2H-molybdenum ditelluride in P6_3/mmc, hexagonal was studied in HSE06@PBE, where its calculated widest gap near the Fermi level equals 1.096 eV and its calculated gap between filled and empty levels equals 1.096 eV. As measured, MoTe2 (P63/mmc) has a band gap of 1.0 eV (single crystal, resistivity versus temperature).

Within PBEsol, an Al2B2N3P(010) slab in Cm, monoclinic (6.7 Å slab) is found to have an ionization potential of 4.97 eV.

a Cd4SeTe3(010) slab in Cm, monoclinic (11.5 Å slab) was studied in PBEsol, where its electron affinity equals 4.17 eV.

Zr2InN3 in Immm, orthorhombic was studied in PBEsol (remark: doubtful: it includes the strain energy of another functional's geometry), where its formation energy equals -1.09 eV per atom.

Within AM05, CoNiSi2 in P2_1, monoclinic (remark: doubtful: it includes the strain energy of another functional's geometry) is found to have a formation energy of -0.68 eV per atom.

Within PBEsol, the Ce(Si) defect in beta-silicon nitride in P6_3/m, hexagonal (on 1 of 12 sublattice sites) is found to have a lattice constant a of 7.745 Å, a lattice constant c of 2.986 Å, a mean distance from the doped site to its 4 nearest neighbours of 2.121 Å and a change in volume per atom of 6.306 %.

Within r2SCAN, W5Mo in Cmmm, orthorhombic is found to have a calculated band gap of 0.00 eV.

Within PET-MAD-S 1.6+D3(BJ) (machine-learned potential), a sheet of P2S3 in P-1 (1 layer) is found to have a formation energy of -0.17 eV per atom.

Within HSEsol, a chalcopyrite copper indium diselenide(110) slab (4.1 Å slab) is found to have a calculated band gap of 2.12 eV. When bulk CuInSe2 (chalcopyrite, I-42d) is measured, the band gap is 1.04 eV.

Within MACE-MPA-0+D3(BJ) (machine-learned potential), Ge3Si3N8 in R3, rhombohedral is found to have an elastic constant C44 of 105.0 GPa.

Within PBEsol, barium iron tantalate in P4/mmm, tetragonal (remark: not the ground state) is found to have a volume of 13.1 Å³ per atom.

a wurtzite gallium arsenide(11-20) slab in P6_3mc, hexagonal (6.0 Å slab) was studied in HSE06@PBE, where its calculated smallest direct gap equals 1.956 eV. Measurements on bulk GaAs (zincblende, F-43m) find a band gap of 1.42 eV (300 K, spectroscopic ellipsometry).

Within SCAN, an Al3PAs2(010) slab in Cc, monoclinic (11.9 Å slab) is found to have an ionization potential of 5.71 eV.

Within PBE, the (100) surface of GeSc2Se2Te2 in Imm2 (5.6 Å film) is found to have an ionization potential of 4.73 eV.

Within rev-vdW-DF2, the neutral V(Se) defect in GeSb2SeTe3 in R3m, rhombohedral (28-atom simulation cell) is found to have a calculated gap between filled and empty levels of 0.164 eV.

Bi substituting for Te (next to 3 W) in WMoSe2Te2 in P3m1 (1 in 8) was studied in vdW-DF-cx (remark: doubtful), where its net spin moment of the cell equals 0.146 μB and its largest spin moment on one atom equals 0.023 μB.

Within PBE, a (110) film of BN (about 9 Å thick, with In for the outermost B) is found to have a mean distance to the nearest neighbour of 1.653 Å, a height between the outermost atoms of 9.410 Å and a distance from a replaced site to the nearest atom of the rest of the film of 2.265 Å.

La2Pt3AuSn4 in Amm2, orthorhombic was studied in PBEsol, where its formation energy equals -0.78 eV per atom.

A slab model of the (10-10) surface of zinc telluride (ca. 11 Å thick, outermost tellurium exchanged for selenium) was studied in PBEsol, where its ionization potential equals 5.41 eV.

The neutral V(Bi) defect in Bi2Te2Se in R-3m, rhombohedral (relative to the pure elements, supercell of 35 atoms) was studied in SevenNet-l3i5+D3(BJ) (machine-learned potential), where its formation energy equals 1.49 eV.

Within PET-OMat-S (machine-learned potential), ZrNiSi2 in Pmn2_1, orthorhombic is found to have a volume of 14.5 Å³ per atom.

Within PBEsol, the (0001) surface of Au2Cu in P-3m1 (19.8 Å film) is found to have a work function of 4.98 eV.

Within vdW-DF, the (001) surface of PtGa in P213 (9.9 Å film) (remark: doubtful: it includes the strain energy of another functional's geometry) is found to have a surface energy of 0.88 J/m².

Within r2SCAN, the (100) surface of InAgTe2 in P-421m (3.7 Å film) is found to have an ionization potential of 5.22 eV.

Within PBEsol, Cl substituting for O in YAgO2 in P63/mmc (1 in 16) is found to have a substitution energy of 2.98 eV.

The (001) surface of ScGaO3 in C2/m (11.7 Å film) was studied in LDA, where its electron affinity equals 4.66 eV.

The (100) surface of YNi2B2C in I4/mmm (3.5 Å film) was studied in PBEsol, where its mean distance to the nearest neighbour equals 1.797 Å, its distance between the film's outermost nuclei equals 1.948 Å and its shortest distance between two atoms equals 1.471 Å.

Within PBE, InGaNAs in R3m, rhombohedral (remark: doubtful) is found to have a density of states within about 0.4 eV of the Fermi level of 0.092 states/eV per atom.

Within r2SCAN, calcite-type iron borate is found to have a largest spin moment on one atom of 3.940 μB. Experiment gives it an ordered moment of 4.7 μB (for Fe, at 77 K).

The neutral H(i) defect in chromium(III) fluoride in R-3c, rhombohedral (32-atom cell, Cr-rich growth conditions) was studied in SCAN (remark: doubtful: it includes the strain energy of another functional's geometry), where its formation energy equals 1.82 eV.

NiFe in R-3m, rhombohedral was studied in WC, where its density of states within about 0.2 eV of the Fermi level equals 0.922 states/eV per atom, its mean Fermi velocity equals 3.488 10⁵ m/s, its spin polarisation near the Fermi level equals -42.75 % and its largest spin moment on one atom equals 2.420 μB. In experiments on Fe0.5Ni0.5 (alloy, Fm-3m), the ordered moment is 2.6 μB (for Fe, neutron diffraction and magnetometry).

Within optB88-vdW, a C49 titanium disilicide(001) slab (8.8 Å slab) is found to have a work function of 4.71 eV. When TiSi2 (Fddd) is measured, the work function is 3.95 eV.